Simulation summary

cubic Fe2RhO4 (Fd-3m) was studied in r²SCAN, where its maximum atom-resolved spin moment equals 3.980 μB.

FeNbO4 (Cmmm) (-2% biaxial strain in the (001) plane) was studied in GGA-PBEsol (remark: not the ground state), where its maximum atom-resolved spin moment equals 3.718 μB, its E(ε) − E(0) equals 9.495 meV per atom and its direction-averaged in-plane stress σip (positive for tension) equals -6.996 GPa.

Within PBE+U, hexagonal Rb3Cr2F9 (P6_3/mmc) is found to have a maximum atom-resolved spin moment of 2.890 μB.

A sheet of CoNiBr4 (biaxially strained in plane by +0.75%) was studied in WC, where its maximum atom-resolved spin moment equals 2.474 μB.

monoclinic CuMnAs2O7 (C2) was studied in r²SCAN, where its maximum atom-resolved spin moment equals 4.340 μB.

Within r²SCAN, orthorhombic NaFeTlO3 (Fddd) is found to have a maximum atom-resolved spin moment of 4.010 μB.

Sc8Zr3Fe4 (Fm-3m) was studied in GGA-PBE, where its maximum atom-resolved spin moment equals 0.710 μB.

hexagonal CsVBr3 (P6_3/mmc) (↑↓↑↓ spin stacking of (0001) planes) was studied in GGA-PBEsol, where its maximum atom-resolved spin moment equals 2.287 μB and its total energy referenced to the ferromagnetically initialised calculation equals -203.6 meV per V atom. Experiment gives CsVBr3 (P63/mmc) an ordered moment of 1.87 μB (for V, neutron diffraction).

cubic CdMnFe4O8 (F-43m) was studied in r²SCAN, where its maximum atom-resolved spin moment equals 4.330 μB.

Within PBE+U, tetragonal Fe2Tc2O7 (I4_1/amd) is found to have a maximum atom-resolved spin moment of 3.760 μB.

Within PBEsol+U, ilmenite-type MnSnO3 (at 12 GPa) is found to have a maximum atom-resolved spin moment of 4.602 μB.

Within GGA-PBE, rhombohedral TiBiSc2O6 (R3) (at the lattice parameters of TiBiFe2O6) is found to have a maximum atom-resolved spin moment of 0.160 μB.